{"compound": "1T-tin diselenide", "space_group": "P-3m1", "method": "OFR2", "average volume per atom [A^3/atom]": 26.4, "experiment": "volume = 25.64 Å³/atom (diffraction)"}
{"compound": "antifluorite lithium sulfide", "method": "GGA-PBEsol", "average volume per atom [A^3/atom]": 15.1, "experiment": "volume = 15.62 Å³/atom (diffraction)"}
{"compound": "MnP-type palladium monogermanide", "method": "optB88-vdW", "average volume per atom [A^3/atom]": 16.6, "experiment": "volume = 15.75 Å³/atom (diffraction)"}
{"compound": "YGa", "space_group": "Cmcm", "method": "PET-OMATPES (a learned potential that was trained on r2SCAN), at its own relaxed structure and not DFT's", "average volume per atom [A^3/atom]": 23.9, "experiment": "volume = 23.79 Å³/atom (diffraction)"}